With r2SCAN meta-GGA, we obtain for IrFe3 (space group #187) a largest site-resolved magnetic moment of 3.08 μ_B, a saturation magnetisation μ_0M_s of 0.00 T, a Fermi-level spin polarization magnitude of 0.00 % and a ferromagnetic stabilization energy relative to the lowest competing magnetic order of -77 meV per magnetic atom. Calculations on W3CuY4Sr8O24 (space group #2) with HSE06 hybrid DFT yield a largest site-resolved magnetic moment of 0.75 μ_B, a saturation magnetisation μ_0M_s of 0.00 T and a ferromagnetic stabilization energy relative to the lowest competing magnetic order of -4 meV per magnetic atom. With r2SCAN+U, we obtain for Ni4(PO4)3 (space group I-42d) (remark: the magnetic order is undecided) a largest site-resolved magnetic moment of 1.70 μ_B, a saturation magnetisation μ_0M_s of 0.42 T, a Fermi-level spin polarization magnitude of 100 % and a ferromagnetic stabilization energy relative to the lowest competing magnetic order of 2 meV per magnetic atom. Calculations on Ga3Fe2Mn (space group #123) with r2SCAN meta-GGA yield a largest site-resolved magnetic moment of 3.24 μ_B, a saturation magnetisation μ_0M_s of 0.00 T, a Fermi-level spin polarization magnitude of 0.00 % and a ferromagnetic stabilization energy relative to the lowest competing magnetic order of -96 meV per magnetic atom. With r2SCAN meta-GGA, we obtain for Tl3Mn (space group #136) a largest site-resolved magnetic moment of 4.05 μ_B, a saturation magnetisation μ_0M_s of 0.00 T, a Fermi-level spin polarization magnitude of 0.00 % and a ferromagnetic stabilization energy relative to the lowest competing magnetic order of -74.6 meV per magnetic atom. With r2SCAN meta-GGA, we obtain for Ce3Rh2Ga2 (space group Pbcm) a largest site-resolved magnetic moment of 0.94 μ_B, a saturation magnetisation μ_0M_s of 0.00 T, a Fermi-level spin polarization magnitude of 0.00 % and a ferromagnetic stabilization energy relative to the lowest competing magnetic order of -6 meV per magnetic atom. With r2SCAN meta-GGA, we obtain for AlMo3V4 (space group #160) (remark: the magnetic order is undecided) a largest site-resolved magnetic moment of 0.95 μ_B, a saturation magnetisation μ_0M_s of 0.07 T, a Fermi-level spin polarization magnitude of 2 % and a ferromagnetic stabilization energy relative to the lowest competing magnetic order of 4 meV per magnetic atom. With r2SCAN meta-GGA, we obtain for AlCuFe (space group #129) a largest site-resolved magnetic moment of 2.48 μ_B, a saturation magnetisation μ_0M_s of 0.73 T, a Fermi-level spin polarization magnitude of 33 % and a ferromagnetic stabilization energy relative to the lowest competing magnetic order of 9 meV per magnetic atom. Calculations on TmCoI (space group P-3m1) with r2SCAN+rVV10 (remark: 4f moments left out; the magnetic order is undecided) yield a largest site-resolved magnetic moment of 1.59 μ_B, a saturation magnetisation μ_0M_s of 0.17 T, a Fermi-level spin polarization magnitude of 8 % and a ferromagnetic stabilization energy relative to the lowest competing magnetic order of 0.0 meV per magnetic atom. Calculations on V2ScO4 (space group #141) with r2SCAN+U yield a largest site-resolved magnetic moment of 1.84 μ_B and a ferromagnetic stabilization energy relative to the lowest competing magnetic order of -90 meV per magnetic atom. Calculations on Fe3ZrGe2 (space group #191) with r2SCAN meta-GGA yield a largest site-resolved magnetic moment of 2.61 μ_B, a saturation magnetisation μ_0M_s of 0.00 T, a Fermi-level spin polarization magnitude of 0.00 % and a ferromagnetic stabilization energy relative to the lowest competing magnetic order of -101 meV per magnetic atom. With r2SCAN+U, we obtain for Fe11Ga13O32 (space group P-1) (remark: the magnetic order is undecided) a largest site-resolved magnetic moment of 3.96 μ_B, a saturation magnetisation μ_0M_s of 0.10 T and a ferromagnetic stabilization energy relative to the lowest competing magnetic order of 0.0 meV per magnetic atom. Calculations on TiYB4 (space group #55) with r2SCAN meta-GGA (remark: the magnetic order is undecided) yield a largest site-resolved magnetic moment of 0.20 μ_B, a saturation magnetisation μ_0M_s of 0.06 T and a Fermi-level spin polarization magnitude of 2 %. With r2SCAN meta-GGA, we obtain for InTi6Sb (space group #200) a largest site-resolved magnetic moment of 0.82 μ_B, a saturation magnetisation μ_0M_s of 0.56 T, a Fermi-level spin polarization magnitude of 4 % and a ferromagnetic stabilization energy relative to the lowest competing magnetic order of 10 meV per magnetic atom. With HSE06 hybrid DFT, we obtain for V6O13 (space group #5) a largest site-resolved magnetic moment of 0.71 μ_B, a saturation magnetisation μ_0M_s of 0.00 T and a ferromagnetic stabilization energy relative to the lowest competing magnetic order of -6 meV per magnetic atom. Calculations on Co2KSe3 (space group #63) with r2SCAN meta-GGA yield a largest site-resolved magnetic moment of 2.15 μ_B, a saturation magnetisation μ_0M_s of 0.00 T, a Fermi-level spin polarization magnitude of 0.00 % and a ferromagnetic stabilization energy relative to the lowest competing magnetic order of -109 meV per magnetic atom. With r2SCAN+U, we obtain for Ca(VO)2(PO4)2 (space group Fdd2) (remark: the magnetic order is undecided) a largest site-resolved magnetic moment of 0.75 μ_B, a saturation magnetisation μ_0M_s of 0.14 T and a ferromagnetic stabilization energy relative to the lowest competing magnetic order of 0.0 meV per magnetic atom. In experiments on it, the ordered moment is 0.9 μB (powder, for V, 1.8 K, saturation magnetization per V). With r2SCAN meta-GGA, we obtain for D03 Fe3Ga (space group Fm-3m) a largest site-resolved magnetic moment of 2.71 μ_B, a saturation magnetisation μ_0M_s of 1.84 T, a Fermi-level spin polarization magnitude of 72 % and a ferromagnetic stabilization energy relative to the lowest competing magnetic order of 113 meV per magnetic atom. Experiment gives it an ordered moment of 1.5 μB (for Fe, 298 K, site A). Calculations on Bi4Ti5 (space group #87) with r2SCAN+rVV10 yield a largest site-resolved magnetic moment of 1.10 μ_B, a saturation magnetisation μ_0M_s of 0.30 T, a Fermi-level spin polarization magnitude of 6 % and a ferromagnetic stabilization energy relative to the lowest competing magnetic order of 6 meV per magnetic atom. Calculations on UV2O6 (space group P-31m) with r2SCAN meta-GGA yield a largest site-resolved magnetic moment of 1.13 μ_B, a saturation magnetisation μ_0M_s of 0.45 T and a ferromagnetic stabilization energy relative to the lowest competing magnetic order of 6 meV per magnetic atom. Calculations on CrCs4Se4 (space group #137) with r2SCAN+rVV10 (remark: the magnetic order is undecided) yield a largest site-resolved magnetic moment of 2.04 μ_B, a saturation magnetisation μ_0M_s of 0.07 T and a ferromagnetic stabilization energy relative to the lowest competing magnetic order of 0.0 meV per magnetic atom. Calculations on Mn2P5O15 (space group #13) with r2SCAN+U (remark: the magnetic order is undecided) yield a largest site-resolved magnetic moment of 3.78 μ_B, a saturation magnetisation μ_0M_s of 0.38 T, a Fermi-level spin polarization magnitude of 100 % and a ferromagnetic stabilization energy relative to the lowest competing magnetic order of 0.0 meV per magnetic atom. With r2SCAN meta-GGA, we obtain for Fe2W Laves phase a largest site-resolved magnetic moment of 2.66 μ_B, a saturation magnetisation μ_0M_s of 1.56 T, a Fermi-level spin polarization magnitude of 10 % and a ferromagnetic stabilization energy relative to the lowest competing magnetic order of 43 meV per magnetic atom. Calculations on V5CuO12 (space group #5) with HSE06 hybrid DFT (remark: the magnetic order is undecided) yield a largest site-resolved magnetic moment of 1.50 μ_B, a saturation magnetisation μ_0M_s of 0.10 T and a ferromagnetic stabilization energy relative to the lowest competing magnetic order of 0.0 meV per magnetic atom.